Within DFT (PBEsol), ordered Hf₀.₂₅Zr₀.₇₅O₂ (C2/m) is found to have a volume per atom of 12.6 Å³/atom.

ordered CdS₀.₅Se₀.₅ (P3m1) was studied in PET-MAD-S 1.6 (machine-learned potential), where its volume per atom equals 27.0 Å³/atom.

Within DFT (PBEsol), ordered Al₀.₇₅Ga₀.₂₅As (P-43m) is found to have a volume per atom of 23.0 Å³/atom.

nadorite (PbSbO₂Cl) was studied in PET-OMat-S (machine-learned potential), where its volume per atom equals 19.6 Å³/atom. In experiments on it, the volume is 18.69 Å³/atom (diffraction).